With PBEsol, we obtain for antiperovskite GaCr3N (Pm-3m) a volume of 10.8 A^3/atom. Calculations on InI3 (P21/c) with HSE06@PBE yield a calculated VBM–CBM gap of 3.03 eV. In the lab, it shows a band gap of 2.71 eV (powder, diffuse reflectance). With PBE, we obtain for zincblende AlN (+2.25% biaxial strain in the (111) plane) a volume of 11.1 A^3/atom. Experimentally, unstrained AlN (P63mc) has a volume of 10.43 Å³/atom (diffraction). With PBEsol, we obtain for VTiNb2O8 (Pmmm) (+3% biaxial strain in the (001) plane) a volume of 11.4 A^3/atom. With PBE, we obtain for Al6N5P (Cm) (-2% biaxial strain in the (001) plane) a unit cell dimension a of 11.74 Å, a b of 3.175 Å, a lattice parameter c of 7.788 Å, a calculated density of 3.102 g/cm3, a mean nearest-neighbour distance of 1.929 Å and a distance from phosphorus to the closest atom in its first coordination shell of 2.179 Å. Calculations on Sn2SeCTe5 (P3m1) with rev-vdW-DF2 yield a calculated density of 6.415 g/cm3, a mean nearest-neighbour distance of 2.855 Å, a unit cell dimension a of 4.116 Å and a lattice parameter c of 17.05 Å. With PET-MAD-S 1.6 (machine-learned potential), we obtain for MoW2O9 (Cmmm) (-0.8% uniaxial strain along [001]) a strain-induced change in total energy of 1.624 meV atom⁻¹ and an axial stress under uniaxial loading (tensile positive) of -4.374 GPa. Calculations on Al4SbAs3 (P-43m) with SCAN yield a volume of 24.4 A^3/atom. Calculations on β-AgI (P63mc) with HSE06 yield a calculated VBM–CBM gap of 1.96 eV. As measured, it has a band gap of 2.8 eV (wurtzite, 300 K). With rVV10, we obtain for B2NSb (P-3m1) a calculated density of 4.911 g/cm3, a mean nearest-neighbour distance of 1.819 Å, a unit cell dimension a of 2.824 Å, a lattice parameter c of 15.41 Å and a ⟨dNN⟩ (Sb site, 3-fold coordination) of 2.404 Å. Calculations on galena (PbS) (+0.75% biaxial strain in the (001) plane) with PBE yield a min. optical phonon freq. at Γ (imag. as negative) of 11.59 cm⁻¹. Calculations on a sheet of HfTiSe4 with AM05 (remark: doubtful) yield a density of states within about 0.2 eV of the Fermi energy of 0.178 states/eV per atom. Calculations on AlInSc2N4 (Cm) (at 5 GPa) with PBE yield a maximum first-shell bond length around nitrogen of 2.341 Å and a change in cell volume of -2.431 %. With PET-OMat-S (machine-learned potential), we obtain for Fe2CuAuAs2 (P-4m2) a formation enthalpy of 0.19 eV atom⁻¹. With PBEsol, we obtain for AlInN2 (Cm) (+1.6% biaxial strain in the (001) plane, other dimensions held) a strain-induced change in total energy of 7.366 meV atom⁻¹ and a half-trace of the in-plane stress tensor (compression negative) of 5.562 GPa. Calculations on RuNi7 (Fm-3m) with PBEsol (remark: doubtful) yield a density of states within about 0.2 eV of the Fermi energy of 1.785 states/eV per atom. Calculations on HfSSe (P3m1) with optB88-vdW yield a min. optical phonon freq. at Γ (imag. as negative) of 108.8 cm⁻¹. Calculations on antiperovskite PbLa3C with SCAN yield a bulk modulus B0 of 64 GPa. Calculations on CdMgSTe (P3m1) (+2% biaxial strain in the (0001) plane) with PW91 yield a volume of 30.5 A^3/atom. Calculations on Cd3S2Te (P3m1) with PBE yield a min. optical phonon freq. at Γ (imag. as negative) of 29.31 cm⁻¹. Calculations on TiHfO4 (P2_1/m) with r2SCAN yield a min. optical phonon freq. at Γ (imag. as negative) of 16.01 cm⁻¹, a mean high-frequency relative permittivity of 3.345 and an isotropically averaged refractive index n(λ → ∞) of 1.829. As measured, TiHfO4 (orthorhombic, Pbcn) has a refractive index of 2.08 (film, at 550 nm, as deposited, XPS Hf:Ti 0.48:0.52). Calculations on Mo3WS8 (Pmm2) (+2% biaxial strain in the (010) plane) with PBE+D3(BJ) yield a unit cell dimension a of 3.212 Å, a b of 12.01 Å, a lattice parameter c of 5.565 Å, a calculated density of 5.634 g/cm3, a mean nearest-neighbour distance of 2.414 Å and a distance from molybdenum to the closest atom in its first coordination shell of 2.413 Å. With mBJ, we obtain for W3MoS8 (Pmm2) a calculated min. direct gap of 1.610 eV. In the lab, Mo0.25W0.75S2 (alloy, P63/mmc) shows a band gap of 2.27 eV (1 layer, 300 K, scanning tunnelling spectroscopy). With PET-OMAD-S (machine-learned potential), we obtain for ZnSiN2 (P3m1) (-0.8% uniaxial strain along [1-100]) a volume of 10.4 A^3/atom.